Calculated properties

At the r²SCAN+rVV10 level, ZnInGaTe4 (I-4) shows a compression modulus of 35 GPa.
According to r²SCAN+U, ScV3O9 (C2/c) has a compression modulus of 34 GPa.
According to r²SCAN+rVV10, CoSbTe (P2/m) has a compression modulus of 101 GPa.
At the r²SCAN level, Sc5Ge2Bi2 (Cmce) shows a compression modulus of 73 GPa.
According to r²SCAN+rVV10, Cd2Si2AsP3 (C2) has a compression modulus of 82 GPa.
At the r²SCAN level, Fe3Pt4Cu (P4/mmm) shows a compression modulus of 218 GPa.
According to r²SCAN, Y2Rh3Al (R-3m) has a compression modulus of 138 GPa.
According to r²SCAN, BaAgIn4 (Cmcm) has a compression modulus of 44 GPa.
At the r²SCAN+rVV10 level, SbAsTeSe2 (R3m) shows a compression modulus of 36 GPa.
According to r²SCAN+rVV10, MgHg2Te3 (Cc) has a compression modulus of 41 GPa.
According to r²SCAN, Ag2GeSeS2 (Cmc2_1) has a compression modulus of 55 GPa.
At the r²SCAN level, MnRuGe (C2/m) shows a compression modulus of 169 GPa.
According to r²SCAN, ZnMnF6 (R-3) has a compression modulus of 36 GPa.
According to r²SCAN+rVV10, Y2RuCd (P4/mmm) has a compression modulus of 80 GPa.
At the r²SCAN+rVV10 level, K2Cd3Te4 (Pnma) shows a compression modulus of 22 GPa.
According to r²SCAN, Sc4O5 (I4/m) has a compression modulus of 171 GPa.
According to r²SCAN, TiNb4Se2S2 (C2/m) has a compression modulus of 126 GPa.
According to r²SCAN, Cs6Ni5F16 (Cmce) has a compression modulus of 35 GPa.
At the r²SCAN+rVV10 level, beta-arsenic telluride shows a compression modulus of 34 GPa. Experiment gives it a bulk modulus of 37 GPa (295 K, synchrotron powder XRD in a diamond anvil cell).
According to r²SCAN, Ag2MgMnO4 (P2/m) has a compression modulus of 145 GPa.
At the r²SCAN+rVV10 level, Ba2Al2Br (P6_3/mmc) shows a compression modulus of 32 GPa.
According to r²SCAN, ZrNbO4 (C2/m) has a compression modulus of 182 GPa.
At the r²SCAN+U level, CuFeAu2O4 (P2/m) shows a compression modulus of 164 GPa.
At the r²SCAN+U level, GaMoO4 (I4_1md) shows a compression modulus of 221 GPa.
According to r²SCAN, Ba2SiTe4 (P2_1/m) has a compression modulus of 23 GPa.
At the r²SCAN level, MoAl4 (Cm) shows a compression modulus of 119 GPa.
At the r²SCAN+D4 level, Y2GeCl2 (R-3m) shows a compression modulus of 27 GPa.
At the r²SCAN+rVV10 level, LiMg2GaSe4 (Pmn2_1) shows a compression modulus of 45 GPa.
According to r²SCAN, Mg3TaIr4 (Im-3m) has a compression modulus of 203 GPa.
At the r²SCAN+rVV10 level, ScTiSn (P4/nmm) shows a compression modulus of 90 GPa.
According to r²SCAN, MgInGaO4 (R3m) has a compression modulus of 169 GPa.
At the r²SCAN level, MnFe2Ge2 (Pmma) shows a compression modulus of 111 GPa.